{"formula": "Au2ZnSnTe4", "sg": "I-4", "xc": "r2SCAN+D3(BJ)", "remark": "doubtful: it includes the strain energy of another functional's geometry", "energy of formation [eV per atom]": -0.2}
{"formula": "CoSnO3", "sg": "R-3", "xc": "GGA-PBEsol", "net moment [μB per atom]": 0.6}
{"formula": "NaLiCdTiO4", "sg": "I-4", "xc": "GGA-PBEsol", "static permittivity": 8}
{"formula": "Ni2B", "sg": "C2/m", "xc": "GGA-PBEsol", "lowest optical phonon at the zone centre (negative if imaginary) [cm⁻¹]": 191.1, "electron-phonon coupling constant λ": 0.176, "electrons' mean free path at 300 K [nm]": 12.04}
{"formula": "Y2Sc2AlN5", "sg": "R3m", "xc": "EV93", "calculated band gap [eV]": 0.4}
{"formula": "beta-Mg3As2", "xc": "WC", "energy of formation [eV per atom]": -0.6, "experimental value": "Mg3As2 (phase not stated): formation enthalpy = -440 kJ/mol (298 K, Knudsen effusion mass spectrometry)"}
{"formula": "ScLiSe2", "sg": "P-3m1", "xc": "GGA-PBEsol", "bulk modulus [GPa]": 49}
{"formula": "Cu2ZnSiO4", "sg": "I-4", "xc": "r2SCAN+D3(BJ)", "remark": "doubtful: it includes the strain energy of another functional's geometry", "energy of formation [eV per atom]": -1.6}
{"formula": "Sr2PtZnN", "sg": "P4/mmm", "xc": "GGA-PBEsol", "resistivity times mean free path, ρλ (in the basal plane) [10⁻¹⁶ Ω m²]": 18.50, "resistivity times mean free path, ρλ (along c) [10⁻¹⁶ Ω m²]": 6.858, "Poisson's ratio (Hill average)": 0.288, "longitudinal speed of sound in a polycrystal [km/s]": 4.019, "transverse speed of sound in a polycrystal [km/s]": 2.191, "elastic Debye temperature [K]": 260.0}
{"formula": "BBr3", "sg": "P63/m", "case": "at 1 GPa", "xc": "PBEsol+D3", "lowest optical phonon at the zone centre (negative if imaginary) [cm⁻¹]": 44.06}
{"formula": "TiMo5IrAg", "sg": "Pmm2", "xc": "PET-MAD-S 1.6 (machine-learned potential)", "energy of formation [eV per atom]": 0.1}
{"formula": "BaSrInRh3O8", "sg": "R3m", "xc": "mBEEF", "calculated band gap [eV]": 1.9}
{"formula": "W3TaSi8", "sg": "P4/mmm", "xc": "HSE06 hybrid DFT", "density of states within about 0.4 eV of the Fermi level [states/eV per atom]": 0.144}
{"formula": "AgPbAsO4", "sg": "P-1", "xc": "GGA-PBEsol", "bulk modulus [GPa]": 41}
{"formula": "CsRbAl2S4", "sg": "C2", "xc": "DFT-LDA", "remark": "doubtful: it includes the strain energy of another functional's geometry", "energy of mixing from RbAlS2 and CsAlS2 in the C2/c structure [meV/atom]": -0.351}
{"formula": "cubic BaF2", "case": "under biaxial strain of +1.6% in the (110) plane", "xc": "PET-OMat-S (machine-learned potential)", "volume [Å³ per atom]": 21, "experimental value": "unstrained BaF2 (Fm-3m): volume = 19.86 Å³/atom (diffraction)"}